Calculated properties

CsRbPdH4 (cesium rubidium palladium hydride) in Pmmm
functional: HSE06
density: 3.379 g/cm³
mean distance to the nearest neighbour: 2.064 Å
lattice constant a: 4.247 Å
lattice constant b: 5.944 Å
lattice constant c: 6.401 Å
mean distance from the H site to its first shell of neighbours: 1.653 Å

MgCO3 in P321, -2% uniaxial strain along [0001]
functional: B1WC
calculated smallest direct gap: 6.873 eV

Ta3In intermetallic in P4/mmm
functional: PET-MAD-S 1.6 (machine-learned potential)
lowest optical phonon at the zone centre (negative if imaginary): 109.8 cm⁻¹

MoAgNi2 intermetallic in I4/mmm
functional: rev-vdW-DF2
volume: 13.3 Å³ per atom

Li7Sb in P-6m2
functional: MACE-MPA-0 (machine-learned potential)
formation energy: -0.23 eV per atom

SrMoF6 (strontium molybdenum fluoride) in P312, +1.6% biaxial strain in the (11-20) plane, other dimensions held
functional: HLE17
calculated band gap: 0.83 eV

Sc2InTe2S2 in C2/m
functional: LDA
volume: 25.0 Å³ per atom

TiVCo2Sb2 (titanium vanadium cobalt antimonide) in P-4m2
functional: r2SCAN+SOC
density of states within about 0.2 eV of the Fermi level: 0.428 states/eV per atom
largest spin moment on one atom: 1.626 μB
largest orbital moment on one atom, in size: 0.027 μB

Ti2CuAg3 intermetallic in P-6m2, -1.5% biaxial strain in the (11-20) plane
functional: LDA (VWN)
density of states within about 0.2 eV of the Fermi level: 0.758 states/eV per atom

SnSiGe2 in Pmm2
functional: r²SCAN
volume: 24.9 Å³ per atom

SnTiTe4 (tin titanium telluride) in P2/m, at 1.5 GPa
functional: LDA
volume: 27.1 Å³ per atom

KNaPb2Br6 (potassium sodium lead bromide) in R3
functional: r2SCAN+rVV10
remark: doubtful
mean electron effective mass: 0.66 electron masses

CuAl3P2Se2 in P-4m2, +2% biaxial strain in the (001) plane, other dimensions held
functional: r²SCAN
energy relative to the unstrained cell: 9.227 meV/atom
mean in-plane stress, positive in tension: 3.362 GPa

InGa3AlSb5 in R3m, -1% biaxial strain in the (0001) plane
functional: r²SCAN
calculated smallest direct gap: 0.176 eV

Hf3Zr5S4 (hafnium zirconium sulfide) in Cm
functional: GGA-PBEsol
longitudinal speed of sound in a polycrystal: 5.061 km/s
transverse speed of sound in a polycrystal: 2.575 km/s
elastic Debye temperature: 320.0 K

AgAuS2 in C2/m
functional: r2SCAN+D3(BJ)
remark: without LO-TO splitting
highest zone-center phonon frequency: 327 cm⁻¹

Li2AlIrO4 (lithium aluminum iridium oxide) in P2/m, -1% biaxial strain in the (100) plane
functional: GGA-PBEsol
static dielectric constant: 16.6

La2Ge2Se in R-3m, at 6 GPa
functional: mBEEF
calculated band gap: 0.00 eV

Sc2Co intermetallic in I4/mcm
functional: HSE12s
volume: 18.6 Å³ per atom
expt.: volume = 19.04 Å³/atom (diffraction)

C2F4S2 in P21/c
functional: rVV10
lowest optical phonon at the zone centre (negative if imaginary): 46.85 cm⁻¹

SrPd2As2 in I4/mmm
functional: r²SCAN
remark: without LO-TO splitting
highest zone-center phonon frequency: 197 cm⁻¹

CsSiS3 in P-1, +1.5% uniaxial strain along [100], other dimensions held
functional: optB88-vdW
energy relative to the unstrained cell: 1.736 meV/atom
uniaxial stress, positive in tension: 1.284 GPa

TiMoRuPt intermetallic in Ama2
functional: SevenNet-0 (machine-learned potential)
remark: doubtful: the cell is unstable against strain in DFT
bulk modulus: 234 GPa

Al6TeO12 in R-3
functional: LDA+U
mean electron effective mass: 0.56 electron masses